Calculated properties

## Al2GaInO6 (space group No. 146), (10-10) plane strained biaxially by -1.2%
DFT (LDA) results
remark: doubtful
orientationally averaged effective hole mass (harmonic average): 1.687 m0

## Mn3SnN (space group R-3m), at 12 GPa
DFT (PBE) results
relative change in volume ΔV/V$_{0}$: -11.31 %

## TaWSe$_{4}$, ultrathin sheet
DFT (r2SCAN) results
workfunction: 5.4 eV

## Cs4HfSnCl12 (space group R-3m), +1.5% biaxial strain in the (10-10) plane
HSE06@PBE results
calculated VBM–CBM gap: 4.3 eV

## tantalum phosphide (space group P$\bar{6}$m2), (11$\bar{2}$0) in-plane biaxial strain of -2.25%
DFT (PBEsol) results
density of electronic states g(E) within roughly 0.2 eV on either side of the Fermi level: 0.158 states/eV per atom
Fermi-surface average of v$_{F}$: 4.230 10⁵ m/s
E$_{strained}$ − E$_{unstrained}$: 21.06 meV/atom
average in-plane stress (σ$_{xx}$ + σ$_{yy}$)/2 (tensile > 0): -9.229 GPa

## Nb$_{2}$ZrTi$_{2}$N$_{5}$ (space group Cm)
PET-OMat-S (machine-learned potential) results
K$_{0}$: 262 GPa

## In$_{8}$N$_{5}$P$_{3}$ (space group P3m1)
DFT (PBE) results
volume: 20 Å^3/atom

## Sb$_{2}$SeTe$_{2}$, ultrathin sheet, uniaxial Δa/a$_{0}$ = +0.5%, with a the shortest lattice vector
MACE-MPA-0 (machine-learned potential) results
lowest Γ-point phonon frequency excluding acoustic modes (imaginary reported as negative): 49.37 cm-1

## MgCd$_{2}$ZnS$_{4}$ (space group P3m1), uniaxial strain ε = +2% along [1$\bar{1}$00]
HSE06@PBE results
calculated smallest valence-to-conduction band gap at the same k-point: 2.417 eV

## Ti$_{2}$IrCo$_{5}$ (space group Amm2)
DFT (r2SCAN) results
remark: doubtful: it includes the strain energy of another functional's geometry
enthalpy of formation: -0.2 eV atom⁻¹

## perovskite barium stannate, initial space group P4mm
rigid-ion Morse (force field) results
arithmetic mean of the Voigt and Reuss shear moduli: 92.23 GPa
modulus of elasticity (Hill average): 230.7 GPa
elastic constant C$_{11}$: 267.3 GPa
elastic constant C$_{12}$: 97.52 GPa
elastic constant C$_{44}$: 97.49 GPa
energy relative to the Pm$\bar{3}$m phase: 0.00 meV/atom
experiment: shear modulus = 99.9 GPa (ceramic, 298 K, 95% dense), Young's modulus = 244 GPa (cubic, ceramic, 298 K, about 95% dense)

## TiTaAl$_{6}$ (space group Cmmm), (010) in-plane biaxial strain of +1.5%
EAM (force field) results
remark: doubtful: it relaxed to a cell whose proportions differ from the given one's by over 8%
volume: 17 Å^3/atom

## ordered SnS$_{0.2}$Se$_{0.8}$ (space group R$\bar{3}$m), (0001) in-plane biaxial strain of +0.5%
DFT (LDA) results
volume: 25 Å^3/atom

## NbNiSi (space group F$\bar{4}$3m), external pressure of 6 GPa
DFT (PBEsol) results
density of electronic states g(E) within roughly 0.2 eV on either side of the Fermi level: 0.900 states/eV per atom
Fermi-surface average of v$_{F}$: 3.224 10⁵ m/s

## stannite-type CZTS, uniaxial strain ε = -1.6% along [001]
DFT (r2SCAN) results
mean ε$_{trans}$: 0.606 %

## CdCl2-type nickel(II) chloride, (0001) in-plane biaxial strain of -3%
LDA (VWN)+U results
orientationally averaged effective hole mass (harmonic average): 1.079 m0
maximum atom-resolved spin moment: 1.666 Bohr magnetons
experiment: unstrained NiCl2 (CdCl2 type, R-3m): ordered moment = 2.11 μB (for Ni)

## α-gallium(III) oxide, (0001) in-plane biaxial strain of -2%
DFT (PBEsol) results
a: 4.906 Å
length of lattice vector c: 13.67 Å
volumetric mass density: 6.555 g cm⁻³
mean nearest-neighbour distance: 1.912 Å
minimum first-shell distance around O: 1.912 Å
distance from oxygen to the furthest atom in its first coordination sphere: 2.063 Å
experiment: unstrained Ga2O3 (alpha, R-3c): density = 6.44 g/cm³; unstrained Ga2O3 (α, corundum, R-3c): a = 4.983, c = 13.423 Å

## YMoSe$_{3}$ (space group P3m1), uniaxial strain ε = -1.5% along [11$\bar{2}$0]
PBE+D3(BJ) results
density of electronic states g(E) within roughly 0.2 eV on either side of the Fermi level: 0.467 states/eV per atom
spin polarization ratio near the Fermi energy: 2.81 %
maximum atom-resolved spin moment: 1.041 Bohr magnetons
E$_{strained}$ − E$_{unstrained}$: 0.762 meV/atom
applied uniaxial stress (σ > 0 for tension): -0.662 GPa

## SiO2 (space group Pna21), -0.8% uniaxial strain along [001]
HSE06@PBE results
calculated VBM–CBM gap: 7.6 eV
experiment: unstrained SiO2 (α-quartz, P3121): band gap = 8.9 eV

## K$_{2}$BiNbO$_{6}$ (space group Fm$\bar{3}$m), lattice parameters set to K$_{2}$TaNbO$_{6}$ values
GW (G0W0 from PBEsol) results
calculated VBM–CBM gap: 2.1 eV

## TaTiW2 (space group P2/m)
r²SCAN+SOC results
density of electronic states g(E) within roughly 0.2 eV on either side of the Fermi level: 1.053 states/eV per atom
Fermi-surface average of v$_{F}$: 3.927 10⁵ m/s

## 2H-barium manganite (space group P6$_{3}$/mmc)
DFT (PBEsol) results
remark: not the ground state
volume: 14 Å^3/atom
experiment: volume = 13.54 Å³/atom (diffraction)

## half-Heusler TaFeSb (space group F$\bar{4}$3m)
MACE-MPA-0+D3(BJ) (machine-learned potential) results
longitudinal acoustic velocity (polycrystalline average): 5.378 km s⁻¹
transverse acoustic velocity v$_{T}$ in polycrystalline form: 2.444 km s⁻¹
Debye temperature from elastic constants: 320.5 K

## GeSi3C3Sn (space group Cm), +3% uniaxial strain along [100]
DFT (PBEsol) results
distance from silicon to the furthest atom in its first coordination sphere: 2.026 Å
mean ε$_{trans}$: -0.626 %

## GdCu$_{4}$Al$_{8}$ (space group I4/mmm)
PBE+U results
maximum atom-resolved spin moment: 6.930 Bohr magnetons

## AuCu$_{3}$Sn$_{4}$ (space group C2/m)
rev-vdW-DF2 results
density of electronic states g(E) within roughly 0.2 eV on either side of the Fermi level: 0.315 states/eV per atom

## ScAl$_{4}$BN$_{6}$ (space group P3m1)
HSEsol results
calculated smallest valence-to-conduction band gap at the same k-point: 3.545 eV

## MnCdSb2S2 (space group Pm)
DFT (LDA) results
⟨d⟩ from the Mn site to its 6 NNs: 2.434 Å

## ZrMoPCl (space group Pmm2)
PBE+D3(BJ) results
density of electronic states g(E) within roughly 0.2 eV on either side of the Fermi level: 0.459 states/eV per atom
Fermi-surface average of v$_{F}$: 2.672 10⁵ m/s

## RhNi$_{5}$Cu$_{2}$Al$_{8}$ (space group Cmmm)
DFT (PBEsol) results
enthalpy of formation: -0.6 eV atom⁻¹

## CdNi$_{3}$Zn$_{4}$O$_{8}$ (space group P3m1)
DFT (r2SCAN) results
maximum atom-resolved spin moment: 1.660 Bohr magnetons

## Ga$_{4}$N$_{3}$P (space group P$\bar{6}$m2)
PBEsol+D3 results
calculated smallest valence-to-conduction band gap at the same k-point: 0.342 eV